First-principles data

At the DFT-r2SCAN level, BaZn<sub>2</sub>Si in R-3m, rhombohedral shows a mean atomic volume of 23.5 Å3/atom. At the r²SCAN+D3(BJ) level, TaSn in Cmmm, orthorhombic shows a mean atomic volume of 22.7 Å3/atom. At the DFT-r2SCAN level, Al<sub>2</sub>B<sub>5</sub>N<sub>6</sub>P in R3m, rhombohedral (-1.5% biaxial strain in the (0001) plane) shows a mean atomic volume of 7.8 Å3/atom. At the DFT-r2SCAN level, InVO4 in Cmcm (+1.6% uniaxial strain along [100]) shows a mean atomic volume of 13.6 Å3/atom. Experiment gives unstrained InVO4 (Cmcm) a volume of 13.53 Å³/atom (diffraction).